compound & symmetry & system & functional & remark & result & expt. \\
\hline
ZrTe & P63mc & - & PET-OMAD-S (machine-learned potential) & - & volume per atom 27.0 A^3/atom & ZrTe (P-6m2): volume 23.68 Å³/atom (diffraction) \\
L10 MnPt & - & - & SCAN & - & net spin moment 0.00 μB per atom & - \\
MnBaSb$_{2}$ & P4/nmm & at the lattice parameters of SrMnSb$_{2}$ & DFT-PBEsol & - & max. atomic spin moment m$_{s}$ 3.477 μB & MnBaSb2 (I4/mmm): ordered moment 3.95 μB (for Mn, at 4 K, by neutron diffraction, on a single crystal) \\
Hf$_{2}$TaSSe$_{5}$ & Cm & - & r²SCAN+D3(BJ) & - & DOS within ~0.2 eV of E$_{F}$ 0.324 states/eV per atom & - \\
PbZrO3 & Pbam & +2% biaxial strain in the (001) plane & PET-OMat-S (machine-learned potential) & - & volume per atom 15.1 A^3/atom & unstrained PbZrO3 (Pbam): volume 14.25 Å³/atom (300 K, diffraction) \\
bismuth arsenate & I4$_{1}$/amd & - & DFT-PBEsol & - & CBM effective mass 1.40 m₀ & - \\
InAlMgS$_{2}$Te$_{2}$ & C2 & at the lattice parameters of CdAlInS$_{2}$Te$_{2}$ & mBJ & - & CBM effective mass 0.34 m₀ & - \\
AlAu$_{2}$BSe$_{4}$ & I$\bar{4}$ & - & DFT-PBEsol & doubtful: the gap is so narrow that the bands may be inverted & harmonic mean of the directional hole effective masses 0.121 m₀ & - \\
AuCsO & I4/mmm & - & DFT-PBEsol & - & calculated energy band gap 1.20 eV & - \\
wurtzite-derived Mg$_{2}$PN$_{3}$ & - & [010] axis strained uniaxially by -1.2% & mTASK & - & calculated energy band gap 5.98 eV & unstrained Mg2PN3 (Cmc21): band gap 5.0 eV (powder, diffuse reflectance) \\
HfSc$_{2}$ZnO$_{6}$ & P$\bar{6}$m2 & - & DFT (r2SCAN) & - & crystallographic density D$_{x}$ 5.851 g/cm3; average nearest-neighbor distance 2.020 Å; lattice constant a 3.477 Å; c lattice constant 11.65 Å; mean distance between the zinc site and the 3 closest atoms 2.007 Å & - \\
aluminum arsenate & P2$_{1}$ & - & DFT (r2SCAN) & - & relative energy vs. C2221 ordering 192.7 meV per atom & - \\